Simulation summary

GdNi (Pm3̄m, #221) was studied in r2SCAN, where its crystallographic density D_x equals 9.21 g cm⁻³, its formation energy with respect to competing phases equals 74 meV/atom, its energy of cohesion equals 4.58 eV/atom and its DOS at E_F equals 0.69 per eV per atom. When GdNi (CrB type, Cmcm) is measured, the density is 8.705 g/cm³ (polycrystal).
orthorhombic perovskite gadolinium orthogallate was studied in r2SCAN, where its atomic volume equals 11.2 Å^3/atom.
Within DD-r2SCANH with spin-orbit coupling, Cs2AgTaSe4 (C2) is found to have a calculated bandgap of 3.67 eV.
spinel CaY₂S₄ was studied in r2SCAN, where its enthalpy of formation equals -2.38 eV/atom.
Within PBE, Sm4Pt7Al6 (Im-3m) (remark: 4f moments left out) is found to have a magnetic moment per atom of 0.00 μB per atom.
Within r2SCAN+rVV10, EuSiSe₃ (P2₁, #4) is found to have a maximum on-site magnetic moment of 6.89 Bohr magnetons, a net magnetization of 0.59 T and a FM stabilisation energy against the most favourable competing order of 1 meV per magnetic atom.
Hg2Au4SeS3 (P21) was studied in r2SCAN+rVV10, where its crystallographic density D_x equals 9.91 g cm⁻³ and its formation energy with respect to competing phases equals 16 meV/atom.
RbSnIO₆ (P312, #149) was studied in PBE, where its magnetic moment per atom equals 0.00 μB per atom.
lead sulfate (Cmcm, #63) was studied in PBE, where its atomic volume equals 16.9 Å^3/atom.
Within r2SCAN+rVV10, UNpSe5 (P42mc) is found to have an enthalpy of formation of -1.40 eV/atom.
MgMn₂P₂ (P3̄m1, #164) was studied in r2SCAN, where its magnetic moment per atom equals 0.00 μB per atom.
La₂IrO₆ (P2/c, #13) was studied in r2SCAN, where its magnetic moment per atom equals 0.00 μB per atom.
LiFePdF₆ (P312, #149) was studied in r2SCAN+U, where its enthalpy of formation equals -2.30 eV/atom.
mercury(I) oxide (P2/c, #13) was studied in r2SCAN+rVV10, where its enthalpy of formation equals -0.28 eV/atom.
Within r2SCAN, NaCrS (P4/nmm) is found to have a crystallographic density D_x of 3.28 g cm⁻³, an energy of cohesion of 3.29 eV/atom and a DOS at E_F of 0.037 per eV per atom.
CsAuO₂ (Cmcm, #63) was studied in HSE06, where its atomic volume equals 24.9 Å^3/atom.
Within r2SCAN+rVV10, lanthanum oxyiodide (P4/nmm, #129) is found to have a modulus of rigidity (G) of 23 GPa and an E of 56 GPa.
Within r2SCAN, CaReN₃ (R3c, #161) is found to have a calculated bandgap of 1.27 eV.
K₄Na₂Al₂H₁₁ (P4mm, #99) was studied in r2SCAN, where its magnetic moment per atom equals 0.00 μB per atom.
Within PBE, NaAu3Ga2 (P6/mmm) is found to have an atomic volume of 20.5 Å^3/atom.
Heusler ScCu₂Al was studied in r2SCAN, where its magnetic moment per atom equals 0.00 μB per atom.
Within r2SCAN+rVV10, BeGaReO₆ (P2₁2₁2, #18) is found to have an atomic volume of 12.8 Å^3/atom.
Within r2SCAN+rVV10, NaSbSe₂ (R3̄m, #166) is found to have a crystallographic density D_x of 4.95 g cm⁻³, a formation energy with respect to competing phases of 24 meV/atom and an energy of cohesion of 3.06 eV/atom. Experimentally, NaSbSe2 (β, NaCl type, high-temperature modification, Fm-3m) has a density of 4.73 g/cm³ (X-ray density).
Within r2SCAN, LiGeTaO₅ (C2/c, #15) is found to have a magnetic moment per atom of 0.00 μB per atom.
Within r2SCAN, Li₂CrH₇ (Imm2, #44) is found to have an atomic volume of 6.8 Å^3/atom.
Within PBE, KVTe₂ (P2₁/m, #11) is found to have an enthalpy of formation of -0.59 eV/atom.
Within r2SCAN, rocksalt cesium hydride (Fm3̄m, #225) is found to have an enthalpy of formation of -0.26 eV/atom. Experiment gives it a formation enthalpy of -50 kJ/mol (cubic).
Na2PtO3 (C2/m) was studied in r2SCAN+rVV10, where its atomic volume equals 11.0 Å^3/atom. Experimentally, Na2PtO3 (C2/c) has a volume of 11.23 Å³/atom (diffraction).
PtGaAl (F-43m) was studied in PBEsol, where its magnetic moment per atom equals 0.00 μB per atom.
Within r2SCAN, hafnium selenite (P2₁/c, #14) is found to have a calculated bandgap of 4.66 eV.
Hf₂Ni₂Al (P4/mbm, #127) was studied in r2SCAN, where its magnetic moment per atom equals 0.00 μB per atom.
Within r2SCAN, double perovskite LiLa₂ReO₆ is found to have an enthalpy of formation of -2.86 eV/atom.